Q: What does LAK give for Rb2NiO2 [I4/mmm]?
A: The largest spin moment on one atom is 1.357 μB.

Task: estimate the PBE result for R-phase bismuth ferrite.
Answer: largest spin moment on one atom 3.879 μB
As measured, BiFeO3 (R3c) has an ordered moment of 3.75 μB (R3c, for Fe).

Q: What does rev-vdW-DF2 give for FeNiCl4 [C2/m]?
A: The largest spin moment on one atom is 3.543 μB.

Q: What does r²SCAN give for Sr2NiMoO6 [Fm-3m]?
A: The largest spin moment on one atom is 1.665 μB.
When Sr2NiMoO6 (I4/m) is measured, the ordered moment is 1.92 μB (for Ni, 2 K, neutron powder diffraction).

Q: What does PBE give for NbCoSi [Pnma]?
A: The largest spin moment on one atom is 0.000 μB.

Task: estimate the PBE result for Cu2SnGeO6 [R3] (in the Cd2SnGeO6 lattice).
Answer: largest spin moment on one atom 0.641 μB

Task: estimate the vdW-DF-cx result for CsNiCl3 [P63/mmc] (-1.2% uniaxial strain along [0001]).
Answer: largest spin moment on one atom 1.419 μB, energy relative to the unstrained cell 0.673 meV/atom and uniaxial stress, positive in tension -0.678 GPa
When unstrained CsNiCl3 (P63/mmc) is measured, the ordered moment is 1.04 μB (for Ni, neutron scattering).

Task: estimate the PBE result for La6Ni6P17 [I-43m].
Answer: largest spin moment on one atom 0.000 μB

Task: estimate the PBE+U result for SrMgMnF6 [P-31c].
Answer: largest spin moment on one atom 4.670 μB

Task: estimate the r²SCAN result for Cs2K4Co2O5 [P42/mnm].
Answer: largest spin moment on one atom 2.440 μB

Task: estimate the r²SCAN result for CaCoSi2O6 [C2/c].
Answer: largest spin moment on one atom 2.730 μB
As measured, it has an ordered moment of 3.3 μB (for Co, neutron powder diffraction).

Task: estimate the LDA result for K2NiF4-type potassium tetrafluoromanganate(II).
Answer: largest spin moment on one atom 4.843 μB
Measurements on it find an ordered moment of 4.54 μB (K2NiF4 type, single crystal, for Mn, 4.2 K, neutron scattering).

Task: estimate the PBE+U result for CsKCrF6 [P63mc].
Answer: largest spin moment on one atom 2.000 μB

Q: What does PBEsol give for a sheet of V2MoReSeS7?
A: The largest spin moment on one atom is 0.511 μB.

Q: What does PBE+U give for Rb2TlFeF6 [Fm-3m]?
A: The largest spin moment on one atom is 4.410 μB.

Task: estimate the PBE+U result for Gd2Fe17B3 [R-3m].
Answer: largest spin moment on one atom 7.060 μB